We ran MACE-MPA-0 (machine-learned potential) on zinc metavanadate in Amm2 (remark: without LO-TO splitting) and found that its highest-frequency Γ mode without LO–TO splitting is 1020 cm-1. When ZnV2O6 (C2/m) is measured, the highest zone-centre phonon is 914 cm⁻¹ (powder, Raman). We ran LDA on the Mo-W-Al compound Mo$_{2}$WAl in P4/mmm and found that its near-Fermi-level density of states (DOS, window half-width ≈ 0.2 eV) is 1.014 states/eV per atom, its mean Fermi speed is 3.031 10⁵ m/s, its G$_{Hill}$ is 75.72 GPa, its polycrystalline Young's modulus (Hill) is 205.6 GPa, its elastic stiffness constant C$_{11}$ is 319.8 GPa and its elastic stiffness constant C$_{12}$ is 188.2 GPa. When K$_{6}$O$_{2}$Te in P$\bar{3}$1m is calculated with LDA, the mean atomic volume is 31 Å³/atom. When Pd$_{2}$P$_{4}$SO$_{11}$ in P2 is calculated with PBEsol (remark: doubtful), the m$_{e}$* is 4.25 m₀. We ran r2SCAN on HfZrTi$_{2}$Ta$_{4}$Ge$_{4}$ in Amm2 (P = 8 GPa) and found that its theoretical energy gap is 0.0 eV. We ran HSE06 on strontium lanthanum platinum arsenide (SrLaPt$_{2}$As$_{2}$) in P$\bar{3}$m1 and found that its near-Fermi-level density of states (DOS, window half-width ≈ 0.2 eV) is 0.193 states/eV per atom. When zirconium titanium copper selenide (Zr$_{3}$Ti$_{3}$CuSe$_{2}$) in P$\bar{6}$2m is calculated with PBEsol, the room-temperature resistivity is 47 uOhm cm. We ran PBEsol on lutetium ruthenium rhodium boride (LuRu$_{2}$RhB$_{2}$) in Cmmm and found that its aggregate compressional wave velocity V$_{P}$ is 6.064 km/s, its polycrystalline transverse sound velocity is 3.312 km/s and its Debye temperature from elastic wave velocities is 471.9 K. When spinel cadmium gallium oxide is calculated with HSE06, the theoretical min. direct gap is 3.504 eV. In the lab, CdGa2O4 (Fd-3m) shows a band gap of 3.5 eV (powder, diffuse reflectance). When the Ba-Mn-Sn compound BaMn$_{2}$Sn$_{2}$ in I4/mmm is calculated with optB86b-vdW, the near-Fermi-level density of states (DOS, window half-width ≈ 0.2 eV) is 0.396 states/eV per atom and the maximum local spin moment is 3.694 μ_B. We ran HSE06 on cesium sodium phosphide (CsNa$_{2}$P) in R$\bar{3}$m (same cell size and shape as CsNa$_{2}$As) and found that its theoretical energy gap is 0.8 eV. We ran WC on Mg$_{2}$Sc$_{6}$BO in Fm$\bar{3}$m and found that its mean atomic volume is 19 Å³/atom. When WCuNi2 in I-4m2 (on the lattice of WPtNi2) is calculated with PBEsol, the magnetic moment per atom is 0.0 μ_B/atom. We ran PBEsol on lutetium indium sulfide (Lu$_{2}$In$_{2}$S) in R$\bar{3}$m and found that its mean atomic volume is 24 Å³/atom. We ran r2SCAN on 4H-Ag in P63/mmc (-2% biaxial strain in the (0001) plane) and found that its near-Fermi-level density of states (DOS, window half-width ≈ 0.2 eV) is 0.263 states/eV per atom, its mean Fermi speed is 14.39 10⁵ m/s and its mean biaxial stress (tension positive) is -4.024 GPa. We ran r2SCAN on magnesium zinc oxide (MgZn$_{7}$O$_{8}$) in P3m1 (biaxial ε$_{∥}$ = -1.5%, (0001) plane) and found that its static relative permittivity is 8. When sodium barium antimonide (Na$_{4}$BaSb$_{2}$) in R$\bar{3}$m (same cell size and shape as Na$_{4}$BaAs$_{2}$) is calculated with HSE06, the mean nearest-neighbour (NN) spacing is 3.040 Å and the average distance from the Sb site to its 10 nearest neighbors is 3.223 Å. We ran r2SCAN on calcium iron niobium oxide (Ca$_{3}$FeNb$_{2}$O$_{9}$) in P$\bar{3}$m1 and found that its formation energy from the elements is -2.9 eV atom⁻¹. When Ruddlesden-Popper Sr2TiO4 in I4/mmm is calculated with vdW-DF-C09, the mean atomic volume is 13 Å³/atom. As measured, it has a volume of 13.58 Å³/atom (diffraction). We ran HSE06 on Ba$_{2}$HFCl$_{2}$ in P$\bar{4}$m2 and found that its m$_{e}$* is 0.56 m₀. When spinel zinc gallium oxide in Fd$\bar{3}$m is calculated with r2SCAN, the directionally averaged lattice thermal conductivity κ$_{L}$ at 300 K is 25.39 W/mK and the orientation-averaged phonon thermal conductivity at 300 K for isotopically pure material is 25.84 W/mK. When it is measured, the thermal conductivity is 22.1 W/(m K) (single crystal, 295 K, laser flash diffusivity). We ran PBEsol on indium nickel fluoride (InNiF$_{6}$) in R$\bar{3}$ (+1.5% uniaxial deformation along [0001]) (remark: doubtful) and found that its mean atomic volume is 13 Å³/atom. When titanium molybdenum carbide (Ti$_{2}$MoC) in C2/m (same cell size and shape as Ti$_{2}$NbC) is calculated with r2SCAN, the lowest q = 0 optical phonon frequency ν$_{opt}$ (minus sign if imaginary) is 91.58 cm-1. We ran PBEsol on hafnium palladium copper silicide (HfPdCuSi$_{2}$) in I$\bar{4}$m2 (remark: without LO-TO splitting) and found that its highest-frequency Γ mode without LO–TO splitting is 545 cm-1.